Simulation summary

HSE06 predicts that BCo2LaSn2 in P4/mmm, no. 123 has a calculated band gap of 0.0 eV.
HSE06 predicts that ilmenite-type GeMgO3 in R-3, no. 148 has a calculated band gap of 5.9 eV. Experiment gives GeMgO3 (Pbca) an optical gap of 5.68 eV (polycrystal, 295 K, diffuse reflectance).